Q: What does DFT (LDA) give for K<sub>2</sub>EuSiSe<sub>5</sub> (P2<sub>1</sub>/c)?
A: The a-axis length is 11.409 Å, the b lattice parameter is 9.590 Å, the lattice parameter c is 8.573 Å and the β is 90.14 deg.

Q: What does r²SCAN0 give for SrB4O7 (Pmn21)?
A: The enthalpy of formation is -2.88 eV/atom.
Experimentally, it has a formation enthalpy of -3332.6 kJ/mol (orthorhombic, 298 K).

Task: estimate the r²SCAN+D4 result for CoPt<sub>3</sub> (Pm-3m).
Answer: magnetization M 0.77 μB per atom
When it is measured, the saturation moment per atom is 0.7 μB.

Q: What does rev-vdW-DF2 give for YVO<sub>4</sub> (I4<sub>1</sub>/amd)?
A: The enthalpy of formation is -3.21 eV/atom.

Task: estimate the PBEsol, harmonic, on the crystal relaxed again in that result for double perovskite Ba2MgWO6 (Fm-3m) (remark: without LO-TO splitting).
Answer: ω<sub>max</sub>(Γ) 806 cm-1
As measured, it has a highest zone-centre phonon of 812 cm⁻¹ (powder, Raman).

Q: What does r²SCAN+D3 give for ReCl<sub>3</sub> (R-3m)?
A: The a-axis length is 10.230 Å and the lattice parameter c is 20.442 Å.
In experiments on it, a = 10.33, c = 20.36 Å (diffraction).

Task: estimate the MS2 result for diamond cubic Si (Fd-3m).
Answer: incompressibility 101 GPa
Experiment gives it a bulk modulus of 97.9 GPa (diamond, isothermal).

Task: estimate the rVV10 result for skutterudite CoAs<sub>3</sub>.
Answer: isotropic shear modulus 77.5 GPa, E (polycrystalline average) 186 GPa, aggregate Poisson's ratio 0.202, elastic stiffness c11 222 GPa, elastic stiffness c12 45.1 GPa and elastic stiffness c13 45.1 GPa

Q: What does HSE06+D3 give for ScSI (Pmmn) (remark: it relaxed far from the starting structure)?
A: The cell volume per atom is 27.8 Å³/atom.

Task: estimate the LAK result for Pr<sub>2</sub>Te<sub>4</sub>O<sub>11</sub> (C2/c).
Answer: cell volume per atom 16.2 Å³/atom
When Pr2Te4O11 (C2/c) is measured, the volume is 15.30 Å³/atom (diffraction).

Task: estimate the RPBE result for Mo<sub>2</sub>S<sub>3</sub> (P2<sub>1</sub>/m).
Answer: enthalpy of formation -0.60 eV/atom
In the lab, Mo2S3 (P21/m) shows a formation enthalpy of -387 kJ/mol (298 K).

Task: estimate the DFT (PBE) result for Pd<sub>3</sub>Si (Pnma).
Answer: cell volume per atom 14.8 Å³/atom

Q: What does r²SCAN+rVV10 give for AuCu3-type TmPt<sub>3</sub>?
A: The a-axis length is 4.037 Å.
Experiment gives it a = 4.042 Å (ordered Cu3Au type).

Task: estimate the DFT (r2SCAN) result for cubic LuH<sub>2</sub>.
Answer: transverse elastic wave velocity 2.66 km/s and Debye temperature 398 K
Measurements on it find a Debye temperature of 361 K.

Q: What does PBE+D3 give for LaIr<sub>3</sub> (R-3m)?
A: The enthalpy of formation is -0.49 eV/atom.

Q: What does optB88-vdW give for post-perovskite CaPtO<sub>3</sub>?
A: The elastic stiffness c33 is 309 GPa, the elastic stiffness c44 is 67.3 GPa and the elastic stiffness c66 is 85.3 GPa.

Task: estimate the SCAN result for Mn5Si3-type Zr<sub>5</sub>Si<sub>3</sub>.
Answer: enthalpy of formation -0.86 eV/atom
As measured, it has a formation enthalpy of -613 kJ/mol, or -0.794 eV/atom.

Task: estimate the PBE0 result for alpha-GeS.
Answer: high-frequency dielectric constant 8.82
As measured, it has an electronic permittivity of 14.8 (along c).

Q: What does revPBE give for spinel MnFe<sub>2</sub>O<sub>4</sub> (Fd-3m)?
A: The enthalpy of formation is -1.24 eV/atom.
When MnFe2O4 (Fd-3m) is measured, the formation enthalpy is -292.8 kcal/mol (spinel, 298 K, galvanic cell EMF).

Task: estimate the PBE0 result for ilmenite-type MgTiO<sub>3</sub>.
Answer: cell volume per atom 10.2 Å³/atom
Experiment gives it a volume of 10.25 Å³/atom (diffraction).

Task: estimate the r²SCAN0 result for CsCdAuS2 (Cmme).
Answer: calculated E<sub>g</sub> (direct) 4.42 eV

Task: estimate the DFT (PBEsol) result for alpha-SnSe.
Answer: elastic stiffness c33 45.8 GPa, elastic stiffness c44 43.9 GPa and elastic stiffness c66 17.7 GPa

Q: What does r²SCANh give for spinel ZnCr<sub>2</sub>O<sub>4</sub>?
A: The incompressibility is 206 GPa.
Experimentally, it has a bulk modulus of 183.1 GPa (spinel).

Q: What does SCAN give for sulvanite Cu<sub>3</sub>VS<sub>4</sub> (P-43m) (remark: without LO-TO splitting)?
A: The ω<sub>max</sub>(Γ) is 455 cm-1.